Fe6PtNi in P4/mmm, P4/mmm order with 67% unlike pairs; EAM (force field) (remark: doubtful: it relaxed to a cell whose proportions differ from the given one's by over 8%); cell volume per atom: 11.6 Å³/atom
W2Ru4IrPt in P1, #1; PET-MAD-S 1.6 (machine-learned potential); cell volume per atom: 14.2 Å³/atom
Cs2CoSeSF in Cm, #8, under uniaxial strain of +2% in the [11-20] direction; hybrid DFT (HSE06); cell volume per atom: 23.5 Å³/atom
ZnP2 in R3m, #160, (11-20) biaxial strain, ε = +0.5%; DFT (r2SCAN); cell volume per atom: 16.0 Å³/atom [observed: unstrained ZnP2 (P41212): volume 19.99 Å³/atom (diffraction)]